[rev-vdW-DF2] Mo5Se7Te3 (Cm), sheet, 2 layers (remark: doubtful): E_vac − E_CBM = 4.67 eV
[PBEsol] InSbSe₂Te, sheet (remark: doubtful): E_vac − E_CBM = 5.03 eV
[PBE] (010) monoclinic BiSb₃Se₃Te₃ surface (Cm), film thickness 4.2 Å: E_vac − E_CBM = 3.47 eV
[r2SCAN+rVV10] monoclinic Pb₅SnO₆ (Pm), sheet, 2-layer stack (remark: doubtful): E_vac − E_CBM = 1.96 eV
[HSE06@PBE] Na2HCl (R-3m), (11-20) surface, 3.7 Å film: E_vac − E_CBM = 1.20 eV
[r2SCAN] rhombohedral ScSbSe₂Te (R3m), sheet, layer number N = 1 (remark: doubtful): E_vac − E_CBM = 3.93 eV
[PBEsol+D3] BiSbI6 (R3), sheet, 3 layers: E_vac − E_CBM = 3.78 eV
[rSCAN] (010) monoclinic In₂AlPAs₂ surface (Cm), film thickness 8.4 Å: E_vac − E_CBM = 3.94 eV
[PBEsol] (11-20) wurtzite mercury selenide surface, film thickness 8.7 Å: E_vac − E_CBM = 4.68 eV
[revPBE] tetragonal Bi₂O₂Se (bismuth oxyselenide) (I4/mmm), (101)-oriented surface, film thickness 11.2 Å: E_vac − E_CBM = 3.11 eV
[PBE] (10-10) wurtzite gallium arsenide surface (P6₃mc), film thickness 10.4 Å: E_vac − E_CBM = 3.71 eV; vs measured: GaAs (cubic, F-43m): electron affinity 4.07 eV
[r2SCAN] (11-20) hexagonal CaCuP surface (P6₃/mmc), film thickness 4.0 Å: E_vac − E_CBM = 2.68 eV
[PBE] SiO2 (Cc), (010) surface, 4.4 Å film: E_vac − E_CBM = 2.87 eV; vs measured: SiO2 (amorphous): electron affinity 0.9 eV (300 K, approximate)
[HSE03] rhombohedral BiSbSTe₂ (R3m), sheet, 3-layer stack (remark: doubtful): E_vac − E_CBM = 5.99 eV
[HSE06+D3(BJ)] zinc-blende InSb (F-43m), (110) surface, 9.3 Å film: E_vac − E_CBM = 3.66 eV; vs measured: electron affinity 4.59 eV (single crystal, (110) face, photoelectric threshold minus gap)
[PBEsol] (100) t-hafnium oxide surface, film thickness 5.4 Å: E_vac − E_CBM = 2.22 eV; vs measured: HfO2 (phase not stated): electron affinity 2.7 eV
[PBE] wurtzite ZnS (P63mc), (11-20) surface, 7.7 Å film: E_vac − E_CBM = 3.58 eV; vs measured: ZnS (phase not stated): electron affinity 4 eV
[BLYP] (11-20) rhombohedral GaAlAs₂ surface (R3m), film thickness 8.0 Å: E_vac − E_CBM = 3.55 eV
[PBE] Ta₂O₅ (tantalum pentoxide), (010) film, thickness t ≈ 13 Å: E_vac − E_CBM = 4.52 eV
[PBE] (010) monoclinic SnGeSTe surface (Cm), film thickness 8.4 Å: E_vac − E_CBM = 3.90 eV
[PBE] (110) tetragonal MgCdS₂ surface (P4/mmm), film thickness 15.9 Å: E_vac − E_CBM = 4.48 eV
[PBE+D3(BJ)] rhombohedral Sb₂STe₂ (R3m), sheet, 3-layer stack (remark: doubtful): E_vac − E_CBM = 3.94 eV
[r2SCAN] (110) chalcopyrite copper gallium telluride surface (I-42d), film thickness 4.2 Å: E_vac − E_CBM = 3.66 eV
[HSE06@PBE] (010) monoclinic Ga₄P₂AsSb surface (Cm), film thickness 6.0 Å: E_vac − E_CBM = 4.68 eV
[HSE06] AlAs (aluminum arsenide), (110)-oriented surface, film thickness 16.1 Å: E_vac − E_CBM = 4.14 eV; vs measured: AlAs (F-43m): electron affinity 3.5 eV (300 K)
[r2SCAN] (100) orthorhombic Pb₂SSe surface (Pmn2₁), film thickness 8.6 Å: E_vac − E_CBM = 3.40 eV
[r2SCAN] rock-salt PbTe (Fm-3m), (001) surface, 16.1 Å film: E_vac − E_CBM = 3.55 eV; vs measured: PbTe (Fm-3m): electron affinity 4.6 eV (photoemission)
[HSE06@PBE] CdTe (cadmium telluride), (110) film, about 9 Å thick, with selenium in place of the outermost tellurium: E_vac − E_CBM = 4.05 eV
[PBEsol] Sn₃TeSe₅, sheet (remark: doubtful): E_vac − E_CBM = 5.17 eV
[HSE06@PBE] (11-20) trigonal MgZn₃O₄ surface (P3m1), film thickness 4.8 Å: E_vac − E_CBM = 3.52 eV
[LAK] (010) monoclinic BaPCl surface (Cc), film thickness 4.7 Å: E_vac − E_CBM = 2.18 eV
[HSE06@PBE] (100) tetragonal GaNO₄ surface (I-4), film thickness 6.8 Å: E_vac − E_CBM = 4.04 eV